Crystal	Symmetry	System	Method	Remark	Energy of formation [eV/atom]	lab value
ordered Ba0.5Sr0.5Bi2S6	C2/m, No. 12	-	rev-vdW-DF2	doubtful: it includes the strain energy of another functional's geometry	-0.40	-
CuGaHfPd	F-43m, No. 216	-	PET-OMAD-S (machine-learned potential)	-	-0.52	-
Y2Pd5SiGe	P4mm	-	DFT-PBEsol	-	-0.93	-
S2V3	I4/mmm, No. 139	nanosheet, 1 monolayer	rVV10	-	-0.69	-
Al2Ni2Sc	P4/nmm, No. 129	-	DFT-PBEsol	-	-0.52	-
Al3Ge2Mn3Si	Fmm2, No. 42	-	SCAN	doubtful: it includes the strain energy of another functional's geometry	-0.22	-
ordered CrSeCl0.5I0.5	Pmm2, No. 25	-	SevenNet-l3i5 (machine-learned potential)	doubtful: it includes the strain energy of another functional's geometry	-0.64	-
ordered LiAl0.5Ga0.5TeSe	P1, No. 1	-	MS1	doubtful: it includes the strain energy of another functional's geometry	-0.89	-
ordered In0.6Al0.4P0.2Sb0.8	R3m, No. 160	-	r2SCAN+D4+SOC	doubtful: it includes the strain energy of another functional's geometry	-0.24	-
Li2CaAg2As2	R-3m	-	DFT-PBEsol	-	-0.63	-
ordered Mg1.5Cd0.5Hf2Pt3	Pm, No. 6	-	PET-MAD-S 1.6 (machine-learned potential)	-	-0.92	-
AgAuCaY	F-43m, No. 216	-	DFT-r2SCAN	-	-0.60	-
Rh2Zr	Pnma, No. 62	-	r2SCAN-L	doubtful: it includes the strain energy of another functional's geometry	-0.72	-
ordered BeSe0.5Te0.5	I-42d, No. 122	-	DFT-r2SCAN	-	-0.68	-
cobalt tellurite (CoTeO3)	Pnma, No. 62	-	r2SCAN+rVV10	not the ground state; doubtful: it includes the strain energy of another functional's geometry	-1.14	-
ordered CdAs1.75P0.25	P1, No. 1	-	DFT-r2SCAN	-	-0.14	-
ordered Hg0.5Zn0.5Se0.5Te0.5	P3m1, No. 156	-	MS1	doubtful: it includes the strain energy of another functional's geometry	-0.33	-
AuNi3Zn2	P4/mmm, No. 123	-	DFT-PBEsol	-	-0.16	-
Fe2NiPt2V	I4mm, No. 107	-	DFT-PBEsol	-	-0.27	-
Ce2YCd9	Immm	-	DFT (LDA)	doubtful: it includes the strain energy of another functional's geometry	-0.23	-
IrF3	R-3c	-	rMS-RPBEl	doubtful: it includes the strain energy of another functional's geometry	-0.96	formation enthalpy -1013 kJ/mol for Ir2F6, or -1.312 eV/atom (0 K)
As2Ga2ORb2	C2/m, No. 12	-	DFT-HSE06	doubtful: it includes the strain energy of another functional's geometry	-0.92	-
BrHSZr	R3m, No. 160	nanosheet, 1 monolayer	PET-OMat-S+D3(BJ) (machine-learned potential)	-	-1.34	-
AsSc2	P4/nmm, No. 129	-	PET-OMAD-S (machine-learned potential)	-	-1.05	-
AlAs2Zr6	P-62m, No. 189	-	PET-OMat-S (machine-learned potential)	-	-0.71	-
ordered GeSe0.75Te0.25	P2_1/m, No. 11	nanosheet, 1 monolayer	r2SCAN+rVV10	-	-0.03	-
AlCuNiZr	F-43m, No. 216	-	DFT-r2SCAN	-	-0.52	-
Ag2AsIn4PTe4	C222, No. 21	-	DFT (LDA)	doubtful: it includes the strain energy of another functional's geometry	-0.18	-
B4Ir4La	P4_2/n, No. 86	-	MS0	doubtful: it includes the strain energy of another functional's geometry	-0.46	-
TiW3	R-3m, No. 166	-	WC	doubtful: it includes the strain energy of another functional's geometry	-0.07	-
C2N2NbZr3	R-3m, No. 166	-	MACE-MPA-0 (machine-learned potential)	-	-1.26	-
La4ZnCdAs8	I-42m	-	DFT-r2SCAN	-	-1.08	-